formula, space group, experiment, method, cell volume per atom [Å³ per atom]
MgRh₃In₂, "P4/mmm, no. 123", -, PBEsol, 15.7
ordered YGa₁.₅Al₁.₅, "R3̄m, no. 166", -, r2SCAN, 19.3
ordered Hf₀.₇₅Zr₀.₂₅PdCuIn, "P4̄3m, no. 215", -, r2SCAN, 16.9
ordered Sn₀.₇₅Si₀.₇₅Ge₀.₅C, "Cm, no. 8", -, PET-OMat-S (machine-learned potential), 16.8
Ca₂Bi₂Te₃SeBr₂, "Cm, no. 8", -, PBEsol, 33.7
Na₂LiRh₃S₆, "R3̄, no. 148", -, HSE06, 17.1
ordered ZnSn₀.₅Si₀.₅P₂, "C2, no. 5", -, PBEsol, 20.5
NbRh3, Pm-3m, volume = 14.34 Å³/atom (diffraction), r2SCAN+SOC, 14.5
Mg₅LaAg₄, "P4/mmm, no. 123", -, r2SCAN, 20.4
NbRhAl₂, "P4/mmm, no. 123", -, PET-OMAD-S (machine-learned potential), 14.8
Pd₂AuCuSn₄, "P3̄m1, no. 164", -, r2SCAN, 20.3
LiCu₃ZrSe₄, "P4̄3m, no. 215", -, r2SCAN, 21.8
PtAg2Cu4, R3m, -, r2SCAN, 13.8
PdAu₆In, "Fmmm, no. 69", -, HSE06, 17.6
Sr2Ni4SiGe, P21/m, -, r2SCAN, 18.7
BaMgN₄, "C2, no. 5", -, r2SCAN, 15.3